DFT results

compound	space group	system	expt.	method	result
WMoS₄	Cm, no. 8	-3.6% biaxial strain in the (100) plane	-	DFT-PBE	hole effective mass mh* harmonically averaged over directions 0.913 m0
TaNb₃S₈	P2/m, no. 10	+1% biaxial strain in the (001) plane	-	GFN1-xTB (tight binding)	mean density of states in a window of roughly ±0.4 eV centred on EF 0.920 states/eV per atom
γ-Nb4N3	I4/mmm	+3% biaxial strain in the (001) plane, other dimensions held	-	SevenNet-0 (machine-learned potential)	energy relative to the unstrained structure 35.98 meV atom⁻¹; direction-averaged in-plane stress σip (positive for tension) 14.93 GPa
Ta₃VS₁₀	P4mm, no. 99	at 2 GPa	-	SevenNet-0 (machine-learned potential)	volume 32.1 Å^3/atom
Ti₂SiGe	P6̄m2, no. 187	-1.6% biaxial strain in the (0001) plane	-	DFT-r2SCAN	average band velocity magnitude at EF 3.829 10⁵ m/s; energy relative to the unstrained structure 4.093 meV atom⁻¹; direction-averaged in-plane stress σip (positive for tension) -2.301 GPa
InB7N8	Imm2	-	-	r2SCAN+rVV10	mean density of states in a window of roughly ±0.4 eV centred on EF 0.039 states/eV per atom
Pt3Pd5Si8	Pm	+1.2% shear strain between [001] and [010]	-	DFT-r2SCAN	mean density of states in a window of roughly ±0.4 eV centred on EF 0.242 states/eV per atom; energy relative to the unstrained structure 0.571 meV atom⁻¹; shear stress τ 1.051 GPa
CuInSe₂ (copper indium diselenide)	Pmn2₁, no. 31	-1% biaxial strain in the (010) plane	unstrained CuInSe2 (I-42d): volume = 24.24 Å³/atom (diffraction)	SevenNet-l3i5 (machine-learned potential)	volume 25.3 Å^3/atom